Calculated properties

With r2SCAN, we obtain for gamma-LiV2O5 a mean atomic volume of 11.7 A^3/atom. Experiment gives it a volume of 11.66 Å³/atom (diffraction). With PBEsol, we obtain for Hf2NbTi3C6 (C2/m) (remark: doubtful: it includes the strain energy of another functional's geometry) a ΔEf of -0.89 eV atom⁻¹. With PBEsol, we obtain for Ge6STe5 (P1) (+0.5% equibiaxial strain in (001)) a mean atomic volume of 25.2 A^3/atom. With PBEsol, we obtain for AgGaTe2 (I-42d) an arithmetic mean of the Voigt and Reuss shear moduli of 18.12 GPa, a Young's modulus (Voigt–Reuss–Hill average) of 48.41 GPa, an elastic stiffness coefficient c11 of 65.70 GPa, an elastic stiffness coefficient c12 of 41.68 GPa and an elastic stiffness coefficient c13 of 41.49 GPa. With PBEsol, we obtain for Mg14CuMnO16 (P4/mmm) a lattice parameter along the a axis of 8.464 angstrom, a lattice constant c of 4.197 angstrom, a crystal density of 3.947 g/cm³, a ⟨dNN⟩ of 2.083 angstrom, a distance from manganese to the closest atom in its first coordination shell of 2.099 angstrom and a distance from Mn to its farthest first-shell neighbor of 2.102 angstrom. Calculations on HfSi2C3 (I-4m2) with PET-OMat-S (machine-learned potential) (remark: without LO-TO splitting) yield a highest phonon wavenumber at q = 0 (without LO–TO splitting) of 787 cm^-1. With BLYP, we obtain for AlB2-type VB2 (P6/mmm) (-3% biaxial strain in the (0001) plane) a lowest optical phonon frequency at Γ (imaginary shown as negative) of 445.4 cm^-1. With PBE+D3(BJ), we obtain for InGaAlP3 (Imm2) a hole conductivity effective mass (directional harmonic mean) of 0.236 m0, an arithmetic mean of the Voigt and Reuss shear moduli of 42.18 GPa, a Young's modulus (Voigt–Reuss–Hill average) of 107.2 GPa, a Poisson's ratio νH in the Hill approximation of 0.271 and an empirical-model Hv of 6.370 GPa. Calculations on Hf4TiC5 (Immm) (+1.6% biaxial strain in the (100) plane) with PBEsol yield a calculated band gap of 0.00 eV. Calculations on InScO3 (R3c) (external pressure of 5 GPa) with LDA yield an effective mass of electrons of 0.40 m0. Calculations on Fe5Co3Ni2 (Cmmm) (-1% equibiaxial strain in (001)) with PBEsol yield a magnetization M of 1.80 μ_B/atom. Calculations on 2H-NbSe2 (P63/mmc) with rVV10 yield a mean atomic volume of 23.0 A^3/atom. As measured, it has a volume of 21.44 Å³/atom (diffraction).